First-principles data

Formula, Symmetry, System, experimental value, Method, Remark, Result
TiNb2Al9, "C2/m, no. 12", "C_{i}× center, 36-atom supercell", -, AM05, -, average DOS within approximately ±0.4 eV of the Fermi level 0.232 states/eV per atom
Bi2Sb2S3Te2Se, "Cm, no. 8", "two-dimensional structure, 2-layer-thick film", -, RPBE+D3, doubtful, hole effective mass m_h* harmonically averaged over directions 0.537 mₑ
Ru2PtNi (11-20), "P3m1, no. 156", 6.7 Å thick film, -, DFT-PBEsol, -, work function 4.82 eV
VCrO2Cl2, "Pmm2, no. 25", -, -, LDA+U, -, volume per atom 15.6 Å³/atom
OsSb2, -, "(100) surface slab, thickness ≈ 9 Å, P substituted for the outermost Sb", -, DFT-PBEsol, -, average DOS within approximately ±0.2 eV of the Fermi level 0.548 states/eV per atom
LiCoPO4, I-4, -, "LiCoPO4 (olivine, Pnma): ordered moment = 3.35 μB (for Co)", DFT-PBE, -, maximum local spin moment 2.691 μB
Au2Ag (0001), "P-3m1, no. 164", 14.1 Å thick film, -, SevenNet-0 (machine-learned potential), -, γ_surf 0.53 J/m²
Pt3S2Se4, "C2/m, no. 12", -, -, DFT (LDA), doubtful, average DOS within approximately ±0.4 eV of the Fermi level 0.235 states/eV per atom
TaP, P-6m2, "(11-20) surface, 9.9 Å film", -, DFT-PBEsol, -, avg. NN distance r_NN 2.482 angstrom; slab thickness between the outermost nuclei 8.319 angstrom; minimum nearest-neighbour distance 2.446 angstrom
GaAl4Sb5, "Cm, no. 8", "S_{Sb} center (next to 4 Al), substituted fraction x = 1/15", -, DFT (LDA), doubtful: it includes the strain energy of another functional's geometry, ΔE_sub -0.39 eV
LiAg, I41/amd, -, -, PBE+D4, doubtful: it includes the strain energy of another functional's geometry, E_form -0.10 eV atom⁻¹
TiGeSi, C2/c, -, -, DFT (r2SCAN), -, average DOS within approximately ±0.2 eV of the Fermi level 0.331 states/eV per atom